| formula | space group | system | method | remark | result | experiment |
|---|---|---|---|---|---|---|
| Ba | Fm3̄m, cubic | - | DFT (PBEsol) | - | density of states within about 0.2 eV of the Fermi level 1.671 states/eV per atom; mean Fermi velocity 2.851 10⁵ m/s | - |
| VWSi₄ (vanadium tungsten silicide) | Cmmm, orthorhombic | (010)-oriented surface, 3.9-Å-thick slab | DFT (PBEsol) | - | surface energy 2.5 J/m² | - |
| HfTa₂Nb₃N₆ (hafnium tantalum niobium nitride) | Pm, monoclinic | neutral tantalum-on-niobium antisite defect (site 2 of 3), 24-atom supercell, elemental reference states | DFT (PBEsol) | - | defect formation energy 0.1 eV | - |
| Ge₃Si | P3m1, trigonal | neutral vacancy on the germanium sublattice (site 9 of 9), 36-atom supercell, Si-rich conditions | r2SCAN+rVV10 | doubtful: it includes the strain energy of another functional's geometry | defect formation energy 3.2 eV | - |
| intermetallic Au₅CuSn₆ | C2/m, monoclinic | - | DFT (PBEsol) | - | lattice constant a 13.19 Å; lattice constant b 4.305 Å; lattice constant c 9.245 Å; density 11.14 g/cm³; mean distance to the nearest neighbour 2.736 Å; β of the conventional cell 91.64 ° | - |
| CrB | Cmcm | C substituting for B, 1 in 12 | DFT (PBE) | doubtful: it includes the strain energy of another functional's geometry | substitution energy 1.5 eV | - |
| InYTeSe | R3m, rhombohedral | (112̄0)-oriented surface, 4.2-Å-thick slab | DFT-LDA | - | electron affinity 3.5 eV | - |
| InAlO₃ (indium aluminum oxide) | R3c, rhombohedral | (112̄0)-oriented surface, 5.2-Å-thick slab | DFT (PBE) | - | electron affinity 4.9 eV | - |
| intermetallic W₄Re | C2/m, monoclinic | (100)-oriented surface, 19.4-Å-thick slab | DFT (PBE) | - | density of states within about 0.2 eV of the Fermi level 0.770 states/eV per atom | - |
| InGaAlAs₃ (indium gallium aluminum arsenide) | P3m1, trigonal | (112̄0)-oriented surface, 8.3-Å-thick slab | PBE+D3(BJ) | doubtful: it includes the strain energy of another functional's geometry | surface energy 0.7 J/m² | - |
| intermetallic Hf₂Ga | I4/mcm, tetragonal | (101)-oriented surface, 10.4-Å-thick slab | DFT (PBEsol) | - | density of states within about 0.2 eV of the Fermi level 0.954 states/eV per atom | - |
| InS (indium sulfide) | P6₃/mmc, hexagonal | free-standing 2D crystal, 4-layer slab | r2SCAN+D4 | - | theoretical smallest direct gap 1.493 eV | bulk InS (orthorhombic, Pnnm): smallest direct gap = 2.58 eV (single crystal, 10 K, optical absorption) |
| CdHg₄S₅ (cadmium mercury sulfide) | I4̄m2, tetragonal | (100)-oriented surface, 8.5-Å-thick slab | DFT (PBE) | - | ionization potential 5.7 eV | - |
| Al₃Tl₃P₃SbAs₂ | P31m, trigonal | neutral arsenic-on-thallium antisite defect (next to 1 As and 3 P), cell size N_atoms = 36 | DFT (PBEsol) | - | mean outward shift of the defect site's first shell of neighbours -0.064 Å; largest shift of a host atom 0.123 Å | - |
| LiBaTeF | P4/nmm, tetragonal | (100)-oriented surface, 4.5-Å-thick slab | DFT (PBE) | - | electron affinity 2.6 eV | - |
| vacancy-ordered double perovskite SnCs₂I₆ | - | (111)-oriented surface, 13.9-Å-thick slab | r2SCAN meta-GGA | doubtful: it includes the strain energy of another functional's geometry | surface energy 0.1 J/m² | - |